Computed values

HfTiAg [I4mm] was studied in DFT (LDA), where its electronic density of states near the Fermi level (within about 0.2 eV) equals 0.523 states/eV per atom and its ⟨v$_F$⟩ equals 3.984 10⁵ m/s.

In the lab, As (R-3m) shows a volume of 21.52 Å³/atom (299 K, diffraction). As [Pm-3m] was studied in DFT-PBEsol, where its V/N equals 20 Å³ per atom.

TlSbO$_2$ [P4mm, No. 99] was studied in PBE+D3(BJ) (remark: without LO-TO splitting), where its highest-frequency Γ mode without LO–TO splitting equals 449 cm-1.

antifluorite K$_2$O (+1.6% axial strain in the [111] direction) was studied in TPSS, where its calculated E$_g$ (direct) equals 2.738 eV.

Within PET-OMat-S (machine-learned potential), MgPbSSe [R3m, No. 160] is found to have an incompressibility of 37 GPa.

Within DFT (r2SCAN), a sheet of InS (on the lattice of InSe) is found to have a VBM depth below vacuum of 6.4 eV.

CrGa4 [C2/m] (-1% biaxial strain in the (001) plane) was studied in DFT (LDA), where its net magnetization equals 0.0 μB/atom.

Within DFT-PBEsol, AlGa$_3$InSb$_5$ [Imm2, No. 44] is found to have a calculated band gap of 0.0 eV.

Within PET-OMAD-S (machine-learned potential), Al$_2$Ga$_2$InAs$_5$ [Cm, No. 8] (+1% axial strain in the [010] direction) is found to have a V/N of 24 Å³ per atom.

Within revPBE, MgSnSSe [Pmm2, No. 25] (using the PbMgSSe cell parameters) (remark: doubtful) is found to have an orientationally averaged effective hole mass (harmonic average) of 0.553 m_e.

Experimentally, unstrained MnLi2F5 (C2/c) has a volume of 10.62 Å³/atom (diffraction). Within DFT-PBEsol, MnLi$_2$F$_5$ [C2/c, No. 15] (-1% axial strain in the [010] direction) (remark: not the ground state) is found to have a V/N of 11 Å³ per atom.

As measured, ZrN (Fm-3m) has a volume of 11.99 Å³/atom (diffraction). cubic ZrN was studied in DFT (LDA), where its V/N equals 11 Å³ per atom.

Ba2TiSnO6 [P4/mmm] (-1.2% uniaxial strain along [001]) was studied in SCAN (remark: doubtful), where its orientationally averaged effective hole mass (harmonic average) equals 1.157 m_e.

In the lab, GaN (F-43m) shows a band gap of 3.23 eV (cubic, 300 K). zincblende GaN was studied in RPBE, where its calculated band gap equals 1.5 eV.

In the lab, SiC (P63mc) shows an electron mass of 0.36 m_e (4H, conductivity). Within PBE+D3(BJ), 4H-SiC is found to have an electron effective mass m* of 0.36 m_e.

NbVO$_4$ [Cmmm, No. 65] (-3.6% axial strain in the [100] direction) was studied in DFT-PBEsol, where its net magnetization equals 0.3 μB/atom.

Measurements on KI (Fm-3m) at ambient pressure find a volume of 43.78 Å³/atom (diffraction). Within DFT (r2SCAN), B1 KI (under 2 GPa pressure) is found to have a V/N of 40 Å³ per atom.

Within PBE+D3(BJ), AuCu3O8 [Amm2] (at 4 GPa) is found to have an electronic density of states near the Fermi level (within about 0.4 eV) of 0.582 states/eV per atom.

ZnAuSc$_2$Ge$_2$ [Pmm2, No. 25] was studied in rSCAN, where its calculated band gap equals 0.0 eV.

ZrSi$_2$O$_6$ [C222, No. 21] was studied in SevenNet-l3i5 (machine-learned potential), where its V/N equals 18 Å³ per atom.

RuTiC [P$\bar{6}$2m, No. 189] was studied in vdW-DF, where its electronic density of states near the Fermi level (within about 0.2 eV) equals 0.628 states/eV per atom.

NiPtGe$_2$ [Pmc2$_1$, No. 26] (under biaxial strain of +1.2% in the (001) plane) was studied in SCAN, where its electronic density of states near the Fermi level (within about 0.2 eV) equals 0.287 states/eV per atom.

Ge4SSe7 [C2] (+1.5% biaxial strain in the (010) plane) was studied in PET-OMat-S+D3(BJ) (machine-learned potential) (remark: doubtful: it relaxed to a cell whose proportions differ from the given one's by over 8%), where its strain energy equals 1.946 meV/atom and its direction-averaged in-plane stress σ$_{ip}$ (positive for tension) equals 0.782 GPa.

TaP [P6$_3$/mmc, No. 194] (under 2.5 GPa pressure) was studied in DFT-PBE, where its V/N equals 16 Å³ per atom.

Pd2CuSn [P3m1] (on the lattice of Ag2CuSn) was studied in DFT-PBE, where its electronic density of states near the Fermi level (within about 0.2 eV) equals 0.540 states/eV per atom and its ⟨v$_F$⟩ equals 5.164 10⁵ m/s.

Sn$_3$Cu$_2$AuNi$_6$ [Immm, No. 71] was studied in DFT (r2SCAN), where its electronic density of states near the Fermi level (within about 0.4 eV) equals 0.514 states/eV per atom.

ZrMgO$_3$ [P4mm, No. 99] was studied in SCAN, where its V/N equals 14 Å³ per atom.

AlInZnO$_4$ [Imma, No. 74] was studied in DFT (r2SCAN), where its calculated E$_g$ (direct) equals 2.798 eV.

Fe$_5$Li$_4$Sb$_3$O$_{16}$ [P1, No. 1] was studied in PBE+U, where its ΔH$_f$ equals -1.9 eV/atom.

In experiments on GeS (Pnma) at ambient pressure, the volume is 20.54 Å³/atom (diffraction). cubic GeS [Fm$\bar{3}$m, No. 225] (under 7.5 GPa pressure) was studied in MS2, where its V/N equals 18 Å³ per atom.

Experiment gives ZnTe (F-43m) a bulk modulus of 51 GPa. wurtzite ZnTe [P63mc] was studied in revPBE, where its incompressibility equals 40 GPa.

In experiments on unstrained SiO2 (phase not stated), the band gap is 9.0 eV (300 K). Within HSE06@PBE, orthorhombic tridymite (SiO$_2$) [C222$_1$, No. 20] (under biaxial strain of -1% in the (001) plane) is found to have a calculated band gap of 7.4 eV.